formula & symmetry & case & theory & remark & result & experiment \\
\hline
Al5V2Zn & Cmmm & - & GGA-PBEsol & doubtful: the cell and its end members may not have kept one structure & ΔE_mix vs. I4/mmm VAl3 and I4/mmm VZn3 -16.10 meV/atom & - \\
Au2CuInSb2 & P-4m2 & - & HSE06 & doubtful: it includes the strain energy of another functional's geometry & enthalpy of formation -0.04 eV atom⁻¹ & - \\
Se3TaTeW & P3m1 & +3% equibiaxial strain in (0001) & TASK & - & electronic density of states near the Fermi level (within about 0.2 eV) 0.420 states/eV per atom & - \\
BrHSeTl2 & P2_1/m & -1.2% equibiaxial strain in (001) & HSE06 & - & calculated min. direct gap 2.312 eV & - \\
CaLa2Te3 & P-3m1 & - & vdW-DF-C09 & - & electronic density of states near the Fermi level (within about 0.2 eV) 0.473 states/eV per atom & - \\
MoSi8TaW2 & Pmmm & - & GGA-PBEsol & without LO-TO splitting & highest-frequency Γ mode without LO–TO splitting 437 cm-1 & - \\
CdSeTe3Zn3 & Amm2 & - & HSE06 & - & unit-cell parameter a 4.350 angstrom; unit-cell edge length b 8.669 angstrom; c lattice constant 12.30 angstrom; ρ_calc 5.516 g cm⁻³; mean nearest-neighbour (NN) spacing 2.592 angstrom; average nearest-neighbor distance around Te (CN = 4) 2.688 angstrom & - \\
D022 TaPd3 & I4/mmm & +1.5% biaxial strain in the (001) plane & TM & - & electronic density of states near the Fermi level (within about 0.2 eV) 0.370 states/eV per atom; average Fermi velocity 5.179 10⁵ m/s; energy relative to the unstrained structure 6.801 meV/atom; direction-averaged in-plane stress σ_ip (positive for tension) 4.660 GPa & - \\
platinum(IV) selenide & Fd-3m & - & r²SCAN & - & ρ_calc 8.183 g cm⁻³; mean nearest-neighbour (NN) spacing 2.514 angstrom; unit-cell parameter a 10.46 angstrom; average Se-site bond length (3 nearest neighbors) 2.514 angstrom & PtSe2 (P-3m1): density = 9.53 g/cm³ \\
Ag10PtAu & Fmmm & -1.5% biaxial strain in the (100) plane & EAM (force field) & - & energy relative to the unstrained structure 3.987 meV/atom; direction-averaged in-plane stress σ_ip (positive for tension) -2.614 GPa & - \\
LaGeNO2 & Imma & - & HSE06 & - & calculated electronic band gap 2.17 eV & - \\
CNb2Sb MAX phase & - & - & r²SCAN+SOC & - & electronic density of states near the Fermi level (within about 0.2 eV) 0.518 states/eV per atom & - \\
AlAu4 & I4/m & - & PET-OMAD-S (machine-learned potential) & - & volume per atom 16.5 Å³ per atom & AlAu4 (P213): volume = 16.59 Å³/atom (diffraction) \\
AsS2 & C2/m & with the lattice vectors of SbS2 & rVV10 & - & lowest zone-centre optic mode frequency (negative when imaginary) -135.4 cm-1 & - \\
Mo3S7SnTe & P3m1 & uniaxial strain ε = -0.5% along [1-100] & r²SCAN+D3(BJ) & - & unit-cell parameter a 3.306 angstrom; c lattice constant 24.98 angstrom; ρ_calc 5.310 g cm⁻³; mean nearest-neighbour (NN) spacing 2.472 angstrom; shortest Te–neighbor distance in the first coordination shell 2.700 angstrom; maximum distance from Te to its first-shell neighbors 2.704 angstrom & - \\
AgCuHgSe2SnTe2 & C2 & - & PET-OMat-S (machine-learned potential) & - & enthalpy of formation -0.20 eV atom⁻¹ & - \\